Calculated properties

DFT-r2SCAN predicts that Ni substituting for Fe in VFeF6 (R-3) (1 in 4) has a lattice constant a of 5.060 Å, a c of 13.38 Å, an average bond length at the dopant site (6 nearest neighbors) of 1.993 Å and a relative change in mean atomic volume of -1.552 %.

r2SCAN+D4 predicts that rhombohedral ordered In₀.₅Ga₁.₅NSb(112̄0) surface (No. 160) (slab thickness = 9.5 Å) has a surface energy σ of 0.1 J/m2.

DFT-HSE06 gives the (11-20) surface of PdNiCu2 (R-3m) (7.8 Å film) a magnetic moment per atom of 0.2 μB/atom.

DFT-PBEsol gives substitutional Na on the Ca site in monoclinic Ca₄Bi₆O₁₃ (No. 6) (substitution level 1/8) (remark: doubtful: the moment doesn't fit the electron count, so bands are partly filled on this k-mesh) a total spin moment m_s of the cell of 0.729 μ_B and a highest spin moment of any atom of 0.080 μ_B.

DFT-PBEsol gives cubic HfNbMnCo(110) surface (No. 216) (slab thickness = 4.3 Å) a magnetic moment per atom of 0.3 μB/atom.

DFT-PBEsol predicts that the (0001) surface of rhombohedral Rh (elemental rhodium) (No. 166) (slab thickness = 6.5 Å) has an electronic density of states near the Fermi level (within about 0.2 eV) of 1.626 states/eV per atom.

DFT-HSE06 predicts that neutral antisite Cd on the Te sublattice (site 1 of 6) in monoclinic CdHg₂Zn₃Te₆ (No. 6) (supercell size: 24 atoms, reference: pure elements) (remark: doubtful: it includes the strain energy of another functional's geometry) has an energy of formation of 2.5 eV.

DFT-r2SCAN predicts that S substituting for O in rutile WO2 (P42/mnm) (6.25% S) (remark: doubtful: the cells may differ in a second way, such as a distortion that only some of them made, so their differences needn't come from the stated change) has a lattice constant a of 4.996 Å and a c of 2.758 Å.

r2SCAN+rVV10 gives orthorhombic Pb₃CdS₄(100) surface (No. 44) (slab thickness = 6.1 Å) a surface energy σ of 0.8 J/m2.

DFT-r2SCAN gives orthorhombic Co₄Pt₃Ni(010) surface (No. 71) (slab thickness = 5.6 Å) a surface energy σ of 2.3 J/m2.

DFT-r2SCAN gives the (001) surface of BaSn2Te3 (C2/c) (8.7 Å film) an E_vac − E_VBM of 4.6 eV.

DFT-PBEsol gives tetragonal Mn₂GaGe(110) surface (No. 107) (slab thickness = 3.8 Å) (remark: doubtful) an electron work function of 4.7 eV.

DFT-r2SCAN gives monoclinic Li₂MgRuO₄ (No. 10) a calculated largest energy gap near the Fermi level of 0.568 eV and a calculated E_LUMO − E_HOMO of 0.385 eV.

DFT-PBEsol predicts that substitutional S on the O site in orthorhombic CaCu₃O₄ (No. 65) (dopant: S, 25%) has an electronic density of states near the Fermi level (within about 0.4 eV) of 0.299 states/eV per atom, a total spin moment m_s of the cell of 0.000 μ_B and a highest spin moment of any atom of 0.000 μ_B.

DFT-HSE06 predicts that AgGaO2 (Pna21) has a lattice constant a of 5.605 Å, a lattice parameter b of 7.150 Å and a c of 5.512 Å. Measurements on it find a = 5.562, b = 7.147, c = 5.469 Å (synchrotron powder XRD, on the paper's own axes).

SevenNet-0 (machine-learned potential) gives tetragonal FeCu₄Pd₄ (No. 139) a K_0 of 136 GPa.

DFT-r2SCAN predicts that a film with its surfaces parallel to the (100) planes of MgBiS₂Br (thickness t ≈ 13 Å (ordered-cell indices), Sb substitution at the outermost Bi sites) has an E_vac − E_VBM of 5.9 eV.

r2SCAN+rVV10 predicts that the (100) surface of SrCoRuGe2 (I-4m2) (4.1 Å film) has an electron work function of 3.7 eV.

HSE06+D3(BJ) predicts that a sheet of In3Ga3STe5 (Cm) (1 layer) has a calculated electronic band gap of 1.9 eV.

DFT-HSE06 gives a neutral C vacancy in Y4C2Te (P21/m) (28-atom cell) an electronic density of states near the Fermi level (within about 0.4 eV) of 0.447 states/eV per atom.

DFT-PBEsol gives substitutional Sn on the Si site in scheelite-type zirconium(IV) silicate (substitution level 1/4) a calculated largest energy gap near the Fermi level of 3.843 eV and a calculated E_LUMO − E_HOMO of 3.843 eV. Experiment gives undoped ZrSiO4 (body-centred tetragonal, I41/amd) a band gap of 6.5 eV (approximate).

DFT-PBEsol gives Hf3TaAl2C2 (P3m1) an electronic density of states near the Fermi level (within about 0.4 eV) of 0.331 states/eV per atom.

DFT-PBEsol predicts that neutral Li in an interstitial position in trigonal RbAg₃CdC₆N₆ (No. 149) (supercell size: 34 atoms, reference: pure elements) has an energy of formation of -0.3 eV.

DFT-HSE06 gives tetragonal VWPd₄(110) surface (No. 123) (slab thickness = 7.7 Å) an electronic density of states near the Fermi level (within about 0.2 eV) of 0.621 states/eV per atom.

DFT-PBEsol gives the (100) surface of SrCaGe (P4/nmm) (12.2 Å film) an electron work function of 2.7 eV.

DFT (LDA) predicts that a neutral Ge-on-Te antisite (site 2 of 2) in La6GeBi2Te3 (C2/m) (36-atom cell, from the pure elements) (remark: doubtful: it includes the strain energy of another functional's geometry) has an energy of formation of 1.9 eV.

r2SCAN+D3(BJ) predicts that monoclinic Ca₅MgTe₄S₂ (No. 12) (remark: doubtful: it includes the strain energy of another functional's geometry) has an enthalpy of mixing ΔH_mix from the C2/m end members Ca₅MgS₆ and Ca₅MgTe₆ of 54.25 meV per atom.

r2SCAN+D3(BJ)-ATM gives the (100) surface of Sr2Pt2Pd2P3 (I-4m2) (8.3 Å film) an electronic density of states near the Fermi level (within about 0.2 eV) of 0.422 states/eV per atom.

DFT-HSE06 predicts that trigonal TaVN(112̄0) surface (No. 156) (slab thickness = 6.0 Å) has an electron work function of 3.5 eV.

DFT-PBEsol predicts that monoclinic Ag₂PdO₂ (No. 12) has a ΔH_f of -0.2 eV per atom.

DFT-HSE06 predicts that monoclinic SrYCuSe₃(001) surface (No. 11) (slab thickness = 8.7 Å) has a calculated electronic band gap of 2.3 eV.

WC predicts that a (001) film of Fe4Zn3 (about 10 Å thick ({100} on the underlying cubic axes)) has an electronic density of states near the Fermi level (within about 0.2 eV) of 0.836 states/eV per atom, a spin polarization ratio near the Fermi energy of 29.44 % and a highest spin moment of any atom of 2.177 μ_B.